Calculations on Ni substituting for Ir (site 1 of 3) in Ca2Ir4InGe3 in C222 (1 in 12) with r²SCAN yield an electronic DOS in a window of about ±0.4 eV centered on the Fermi energy of 0.434 states/eV per atom.
Calculations on a neutral Rh-on-Zn antisite in Rh4CuZnGa2 in P4/mmm (32-atom cell, from the pure elements) with r²SCAN yield a formation energy of 1.87 eV.
With SevenNet-l3i5 (machine-learned potential), we obtain for FeCoPt<sub>2</sub> in Cm, monoclinic a volume per atom of 13.5 Å^3/atom.
Calculations on a (10-10)-oriented surface of CrIr<sub>2</sub> in P-62m, hexagonal (film thickness 6.2 Å) with r²SCAN yield a calculated energy band gap of 0.00 eV.
Calculations on ZrNiSi in P6<sub>3</sub>mc, hexagonal with SevenNet-l3i5 (machine-learned potential) (remark: doubtful: it relaxed to a cell whose proportions differ from the given one's by over 8%) yield a lowest zone-center optical phonon frequency (negative if imaginary) of 45.00 cm⁻¹.
With HSE, we obtain for Sr<sub>4</sub>GaBi in C2/c, monoclinic an electronic DOS in a window of about ±0.4 eV centered on the Fermi energy of 0.542 states/eV per atom.
Calculations on W<sub>2</sub>Sn<sub>2</sub>S<sub>7</sub>Se in Cm, monoclinic with DFT-LDA yield an electronic DOS in a window of about ±0.4 eV centered on the Fermi energy of 0.414 states/eV per atom.
Calculations on a sheet of WMoS2Se2 in C2/m (1 layer) with HSEsol yield a calculated energy band gap of 2.18 eV. As measured, WMoS2Se2 (alloy, P63/mmc) has an optical gap of 1.74 eV (nanostructure, UV-Vis absorbance).
With AK13, we obtain for Ca2MnSe3 in Cmcm a calculated maximum bandgap in the neighbourhood of the Fermi energy of 2.208 eV and a calculated energy of the lowest unoccupied state relative to the highest occupied state of 2.208 eV.
Calculations on the (010) surface of La6BiSe5 in C2/m (6.5 Å film) with HSE yield an E<sub>vac</sub> − E<sub>F</sub> of 2.21 eV.
With BEEF-vdW, we obtain for a film, in (100) orientation, of BaInP (≈8-Å-thick layer with the outermost Ba substituted by Sr, indices in the ordered crystal's lattice basis) (remark: doubtful) an E<sub>vac</sub> − E<sub>F</sub> of 3.86 eV.
Calculations on a (110)-oriented surface of Sr<sub>4</sub>Mg<sub>3</sub>Ag in P4/mmm, tetragonal (film thickness 14.3 Å) with HISS yield an electronic DOS in a window of about ±0.2 eV centered on the Fermi energy of 0.727 states/eV per atom.